Task: estimate the linear response in PBEsol result for the Nb-Pd compound Nb3Pd (#223).
Answer: electron-phonon coupling λ 1.70

Task: estimate the DFT (r2SCAN) result for the manganese zinc germanide Mn3Zn2Ge5 (#19).
Answer: density 6.95 g/cm³, energy above competing phases 209 meV/atom, cohesive energy 3.09 eV/atom and states at Fermi level 0.39 per eV per atom

Q: What does DFT (r2SCAN) give for Ga3N2 (Imm2)?
A: The formation energy is -0.16 eV/atom.

Q: What does DFT (r2SCAN) give for the (105) face of lanthanum manganese silicide LaMn2Si2 (#139)?
A: The work function is 3.47 eV.

Task: estimate the r2SCAN+U result for La2Cr2O5 (P42/m).
Answer: largest atomic moment 2.84 μB, magnetisation 0.00 T and lead of parallel spins over the best other order -201 meV per magnetic atom

Q: What does DFT (r2SCAN) give for GeInSi (#147)?
A: The magnetic moment is 0.00 μB/atom.

Experimentally, IrW (Pmma) has a volume of 14.78 Å³/atom (diffraction).
Task: estimate the DFT (r2SCAN) result for B19 IrW.
Answer: volume 14.9 Å³/atom

Task: estimate the DFT (r2SCAN) result for the Nb-Cr-Cu compound Nb4Cr3Cu3 (#8).
Answer: volume 14.6 Å³/atom

Q: What does r2SCAN+U give for the chromium titanium oxide CrTi2O6 (#109)?
A: The volume is 10.2 Å³/atom.

Q: What does DFT (r2SCAN) give for the Sc-Zr-Ru compound Sc2ZrRu (#63)?
A: The magnetic moment is 0.00 μB/atom.

Q: What does DFT (r2SCAN) give for the Mn-Ni compound Mn3Ni (#139)?
A: The density is 7.19 g/cm³, the energy above competing phases is 22 meV/atom, the cohesive energy is 3.71 eV/atom and the states at Fermi level is 0.59 per eV per atom.

Task: estimate the DFT (r2SCAN) result for the (100) face of Mn-Zn-Ga compound Mn4Zn3Ga (#229).
Answer: surface energy 1.50 J/m2

Task: estimate the r2SCAN+U+rVV10 result for the vanadium molybdenum oxide V2MoO7 (#69).
Answer: largest atomic moment 0.72 μB, magnetisation 0.00 T and lead of parallel spins over the best other order -5 meV per magnetic atom

Task: estimate the r2SCAN+U result for B2FeO6Ti (#163).
Answer: volume 9.4 Å³/atom

Task: estimate the r2SCAN+rVV10 result for CrHo2O2S4 (#164) (remark: 4f moments left out; the magnetic order is undecided).
Answer: largest atomic moment 2.87 μB, magnetisation 0.21 T and lead of parallel spins over the best other order 0.0 meV per magnetic atom

Q: What does DFT (r2SCAN) give for the (111) face of Cs2O7Se2 (#15)?
A: The surface energy is 0.16 J/m2.

Q: What does DFT (r2SCAN) give for the (102) face of Ti-Co-Pd-Sn compound Ti4Co2Pd3Sn4 (#137)?
A: The work function is 4.14 eV.

Q: What does DFT (r2SCAN) give for RhSCl (R-3m)?
A: The shear modulus is 18 GPa and the Young's modulus is 44 GPa.

In the lab, Cr4B (D1f, orthorhombic, Fddd) shows a density of 6.24 g/cm³ (calculated from the unit cell).
Task: estimate the DFT (r2SCAN) result for the chromium boride Cr4B (#63).
Answer: density 6.62 g/cm³, energy above competing phases 19 meV/atom, cohesive energy 4.18 eV/atom and states at Fermi level 0.31 per eV per atom

Q: What does r2SCAN+rVV10 give for Bi3Cu3Si2 (#1)?
A: The formation energy is 0.02 eV/atom.

Q: What does DFT (r2SCAN) give for Cr2ZnGe (Cmcm)?
A: The magnetic moment is 0.00 μB/atom.

Task: estimate the DFT (r2SCAN) result for Cu4O (P63/mmc).
Answer: formation energy -0.09 eV/atom

Task: estimate the r2SCAN+U result for the iron indium rhodium oxide Fe6InRh5O18 (#162) (remark: the magnetic order is undecided).
Answer: largest atomic moment 3.78 μB, magnetisation 0.35 T and lead of parallel spins over the best other order -247.4 meV per magnetic atom

Q: What does DFT (r2SCAN) give for Zr6MnBi2 (P-62m)?
A: The density is 8.30 g/cm³, the energy above competing phases is -25 meV/atom, the cohesive energy is 5.00 eV/atom and the states at Fermi level is 0.55 per eV per atom.